With revTPSS, we obtain for a freestanding sheet of Sb4SSeTe4 (uniaxial strain εxx = +1%, x ∥ shortest lattice vector) (remark: doubtful) an electron affinity of 4.2 eV. Calculations on ZrPo (P63/mmc) with DFT (r2SCAN) yield a volume of 26 Å³/atom. In the lab, it shows a volume of 24.30 Å³/atom (diffraction). With SCAN+rVV10, we obtain for C10H6As4S4 (Fmmm) an energy of formation of 0.2 eV/atom. With DFT (r2SCAN), we obtain for monoclinic Na2MnF6 (C2/m) (using the Ag2MnF6 cell parameters) a net moment of 0.3 μB/atom. Calculations on triclinic Au2Pd4Sn3 (P-1) with OFR2 (remark: doubtful: it includes the strain energy of another functional's geometry) yield an energy of formation of -0.3 eV/atom. Calculations on orthorhombic Zn2La3YO8 (Amm2) with hybrid DFT (HSE06) yield a calculated smallest direct gap of 2.042 eV and a median energy of the optical transitions of 9.410 eV. Calculations on cubic Au2CuSn (Fm-3m) (under 4 GPa) with hybrid DFT (HSE06) yield a volume of 17 Å³/atom. With PET-OMAD-S (machine-learned potential), we obtain for tetragonal Li8Si (I4/mmm) a volume of 17 Å³/atom. Calculations on trigonal Se (+1.5% [11-20]/[0001] shear strain) with mBJ yield a median energy of the optical transitions of 4.309 eV. With hybrid DFT (HSE06), we obtain for orthorhombic Mg2AsN3 (Cmc21) (+3.38% [100]/[001] shear strain) a calculated band gap of 4.1 eV. Calculations on monoclinic CrPS2 (C2/m) with r2SCAN+rVV10 yield a density of states within about 0.4 eV of the Fermi level of 0.266 states/eV per atom and a largest spin moment on one atom of 2.775 μB. Calculations on BaNiTe2O8 (R-3) (spins parallel) with hybrid DFT (HSE06) yield a net moment of 0.2 μB/atom. With MS-B86bl, we obtain for BaSrHgGe (P-43m) (remark: doubtful: it includes the strain energy of another functional's geometry) an energy of formation of -0.5 eV/atom. Calculations on UFe2P2 (P4/nmm) (+0.5% biaxial strain in the (001) plane) with MS1 yield a net moment of 0.0 μB/atom. Calculations on tetragonal CHN (I4mm) (under 1 GPa) with HSE06+D3 yield a calculated band gap of 8.1 eV. With DFT-LDA, we obtain for orthorhombic TiTaMoCo (Imm2) a net moment of 0.0 μB/atom. With hybrid DFT (HSE06), we obtain for a freestanding sheet of GaB3N2P2 (remark: doubtful) an electron affinity of 3.2 eV. Calculations on monoclinic La3CuO6 (P2/m) with DFT (PBEsol) yield a lowest optical phonon at the zone centre (negative if imaginary) of 86.89 cm⁻¹. Calculations on rhombohedral MgHg3SeTe3 (R3m) with DFT-LDA yield an energy of formation of -0.4 eV/atom. With DFT (r2SCAN), we obtain for InSc3O6 (Cm) a density of 4.617 g/cm³, a mean distance to the nearest neighbour of 2.050 Å, a lattice constant a of 11.94 Å, a lattice constant b of 3.192 Å, a lattice constant c of 6.813 Å and a β of the conventional cell of 106.8 °. Calculations on In7GaP2As6 (Pmm2) with PET-OMat-S (machine-learned potential) yield a lowest optical phonon at the zone centre (negative if imaginary) of 42.53 cm⁻¹. Calculations on cubic ZrAu2Al (Fm-3m) with DFT (PBEsol) yield a bulk modulus of 153 GPa. With DFT (PBEsol), we obtain for 21H-SiC (P3m1) (remark: without LO-TO splitting) a top optical phonon of 950 cm-1. In the lab, SiC (3C (zinc blende), F-43m) shows a highest zone-centre phonon of 797.5 cm⁻¹ (292 K, FTIR reflectance). Calculations on rhombohedral Si2C3 (R3m) with DFT (r2SCAN) yield a density of states within about 0.2 eV of the Fermi level of 0.121 states/eV per atom.